DFT results

Crystal  Space group  Case  Method  Remark  Result  experimental value
monoclinic KTlPdCl$_3$Br  Pm, no. 6  -  PET-OMat-S (machine-learned potential)  -  formation energy -1.22 eV per atom  -
Y6BiO12  R-3  -1.5% biaxial strain in the (11-20) plane  GGA-PBEsol  without LO-TO splitting  highest zone-center phonon 632 cm⁻¹  -
TiMo3  Fm-3m  -  OFR2  -  formation energy -0.11 eV per atom  -
orthorhombic HfPb$_2$GeO$_8$  Cmm2, no. 35  -  optPBE-vdW  -  formation energy -1.84 eV per atom  -
hexagonal Y$_2$AgAuTe  P$\bar{6}$m2, no. 187  at a pressure of 1.5 GPa  GGA-PBEsol  -  density of states within about 0.2 eV of the Fermi level 0.996 states/eV per atom  -
β-PbO2  P42/mnm  -0.75% uniaxial strain along [100]  GGA-PBEsol  -  lowest optical phonon at the zone centre (negative if imaginary) -27.51 cm⁻¹  -
rhombohedral InTe (indium(II) telluride)  R$\bar{3}$m, no. 166  -0.8% isotropic strain within the (0001) plane  PET-OMAD-S+D3(BJ) (machine-learned potential)  -  volume 32.5 Å³ per atom  unstrained InTe (Fm-3m): volume = 29.22 Å³/atom (diffraction)
cubic Ag$_3$Ge  Pm$\bar{3}$m, no. 221  -  rev-vdW-DF2  -  density of states within about 0.2 eV of the Fermi level 0.332 states/eV per atom; mean Fermi velocity 10.13 10⁵ m/s  -
trigonal K$_2$CuIrH$_6$  P$\bar{3}$m1, no. 164  +1% isotropic strain within the (0001) plane  r2SCAN meta-GGA  without LO-TO splitting  highest zone-center phonon 1968 cm⁻¹  -
TiV2Mo  Fm-3m  -  r2SCAN meta-GGA  -  density of states within about 0.2 eV of the Fermi level 1.721 states/eV per atom; mean Fermi velocity 3.621 10⁵ m/s; shear modulus (Hill average) 35.94 GPa; Young's modulus (Hill average) 101.3 GPa; elastic constant C11 263.4 GPa; elastic constant C12 148.1 GPa  -
monoclinic Al$_2$GaPO$_7$  Cm, no. 8  -  BEEF-vdW  -  shear modulus (Hill average) 73.52 GPa; Young's modulus (Hill average) 191.4 GPa; highest zone-centre vibration of the computed cell 1125 cm⁻¹; energy of mixing from Al3PO7 and Ga3PO7 in the R3m structure 2.549 meV/atom; Poisson's ratio (Hill average) 0.301; longitudinal speed of sound in a polycrystal 8.334 km/s  -
rhombohedral MgCN$_2$ (magnesium carbodiimide)  R$\bar{3}$m, no. 166  +2.25% isotropic strain within the (0001) plane  GGA-PBEsol  -  energy relative to the unstrained cell 5.273 meV/atom; mean in-plane stress, positive in tension 3.551 GPa  -